First-principles data

Calculations on Pb3ZnAg2Ca3 (space group P-6m2, #187) with r²SCAN yield a volume of 26.0 A^3/atom.
Calculations on Li2PtP (space group R3m) with r²SCAN yield a volume of 14.7 A^3/atom.
Calculations on WPtO4 (space group Cmmm, #65) with r2SCAN+rVV10 yield a volume of 13.7 A^3/atom.
Calculations on In3S4 (space group Fd-3m, #227) with r2SCAN+rVV10 yield a volume of 23.8 A^3/atom. Experimentally, In3S4 (Fd-3m) has a volume of 22.02 Å³/atom (diffraction).